Computed values

According to r2SCAN, monoclinic HfO₂ (P2₁/c, monoclinic) (remark: without LO-TO splitting) has a highest zone-center phonon frequency of 782 cm⁻¹. In experiments on it, the highest zone-centre phonon is 774 cm⁻¹ (monoclinic, highest Raman-active mode, Raman spectroscopy).
According to r2SCAN, TiSiC₂ (P4̄m2, tetragonal) (under 5 GPa pressure) (remark: without LO-TO splitting) has a highest zone-center phonon frequency of 796 cm⁻¹.
According to r2SCAN+D3(BJ), Rb₂TeO₂F₄ (I4/m, tetragonal) (under uniaxial strain of -2.4% in the [001] direction) (remark: without LO-TO splitting) has a highest zone-center phonon frequency of 841 cm⁻¹.
According to PBEsol, Hf2N2S (P63/mmc) (remark: without LO-TO splitting) has a highest zone-center phonon frequency of 634 cm⁻¹.
According to MACE-MPA-0 (machine-learned potential), Ca₂HfNbSb₄ (P2/m, monoclinic) (remark: without LO-TO splitting) has a highest zone-center phonon frequency of 199 cm⁻¹.
According to LDA, FrNa₂AsTe₄ (I4̄2m, tetragonal) (remark: without LO-TO splitting) has a highest zone-center phonon frequency of 232 cm⁻¹.
According to PET-OMat-S (machine-learned potential), PdSnSb (F4̄3m, cubic) (remark: without LO-TO splitting) has a highest zone-center phonon frequency of 116 cm⁻¹.
According to PBEsol, ZrCr₂ (Fd3̄m, cubic) (using the TaCr₂ cell parameters) (remark: without LO-TO splitting) has a highest zone-center phonon frequency of 415 cm⁻¹.
According to PBEsol, Ba₂PtAu (Amm2, orthorhombic) (remark: without LO-TO splitting) has a highest zone-center phonon frequency of 109 cm⁻¹.
According to PBEsol, TaPd₂Ni (P4/mmm, tetragonal) (-3.6% (001) biaxial strain) (remark: without LO-TO splitting) has a highest zone-center phonon frequency of 266 cm⁻¹.
According to PBEsol, ordered PtSi₀.₇₅Ge₀.₂₅ (Pm, monoclinic) (under uniaxial strain of -3% in the [001] direction) (remark: without LO-TO splitting) has a highest zone-center phonon frequency of 403 cm⁻¹.
At the PBEsol level, Cr₆S (P3̄1m, trigonal) (remark: without LO-TO splitting) shows a highest zone-center phonon frequency of 533 cm⁻¹.
According to HSE06, MnZrF₆ (Fm3̄m, cubic) (using the MnTiF₆ cell parameters) (remark: without LO-TO splitting) has a highest zone-center phonon frequency of 745 cm⁻¹.
According to PET-OMAD-S (machine-learned potential), LaGaSe₂ (P2₁, monoclinic) (under 1 GPa pressure) (remark: without LO-TO splitting) has a highest zone-center phonon frequency of 205 cm⁻¹.
According to r2SCAN, delafossite CuAlO2 (R-3m) (+1% uniaxial strain along [0001]) (remark: without LO-TO splitting) has a highest zone-center phonon frequency of 761 cm⁻¹. Experimentally, unstrained CuAlO2 (delafossite, R-3m) has a highest zone-centre phonon of 767 cm⁻¹ (powder, Raman spectroscopy).
At the PET-MAD-S 1.6 (machine-learned potential) level, V7Cr (I4/mmm) (+1.5% biaxial strain in the (001) plane) (remark: without LO-TO splitting) shows a highest zone-center phonon frequency of 259 cm⁻¹.